DFT results

Calculations on the GaV4MgC2 (11-20) surface (P-6m2) (4.4 Å film) with HSEsol yield a calculated band gap of 0.00 eV.
With PBEsol+DMFT, we obtain for NiZr4Ge (I422) a largest lasting moment of a d shell in the paramagnet of 0.058 μB and a largest instantaneous moment of a d shell of 1.048 μB.
With HSE06 hybrid DFT, we obtain for LaSrGe4 (I-4m2) a density of states within about 0.2 eV of the Fermi level of 0.326 states/eV per atom.
With SG4, we obtain for bismuth on the niobium site (BiNb) in niobium monosulfide (P-3m1) (1 in 18) a substitution energy of 4.55 eV.
Calculations on the Zn3Sr2As2O2 (100) surface (I4/mmm) (4.1 Å film) with PET-OMat-S (machine-learned potential) yield a surface energy of 0.69 J/m2.
With HISS, we obtain for the (110) surface of HfTi3C2N2 (P4mm) (8.7 Å film) a density of states within about 0.2 eV of the Fermi level of 0.162 states/eV per atom.
Calculations on the Ru6Ta5Zr (001) surface (P2/m) (6.8 Å film) with r2SCAN meta-GGA yield a mean distance to the nearest neighbour of 2.673 Å, a distance between the film's outermost nuclei of 4.601 Å and a shortest distance between two atoms of 2.605 Å.
Calculations on silver on the palladium site (AgPd) (next to 4 Pd and 8 Pt) in Pd3Pt4Ir (C2/m) (1 in 12) with HSE06 hybrid DFT (remark: doubtful: it includes the strain energy of another functional's geometry) yield a substitution energy of 0.08 eV.
Calculations on SnGeSi8 (Cm) with evGW0@r²SCAN yield a calculated band gap of 0.84 eV.
With HSE06 hybrid DFT, we obtain for the NbSrNO2 (100) surface (I4cm) (8.3 Å film) a calculated smallest direct gap of 3.206 eV. When bulk NbSrNO2 (perovskite, I4/mcm) is measured, the band gap is 1.8 eV (powder, UV-vis diffuse reflectance spectroscopy).
Calculations on the Fe4Mn (001) surface (Fmmm) (9.9 Å film) with DFT-LDA yield a density of states within about 0.2 eV of the Fermi level of 1.180 states/eV per atom, a spin polarisation near the Fermi level of 17.28 % and a largest spin moment on one atom of 2.400 μB.
Calculations on lithium on the silicon site (LiSi) in silica (I-42d) (25% Li) with DFT (PBEsol) yield a calculated widest gap near the Fermi level of 4.236 eV and a calculated gap between filled and empty levels of 0.000 eV. In the lab, undoped SiO2 (phase not stated) shows a band gap of 8.8 eV.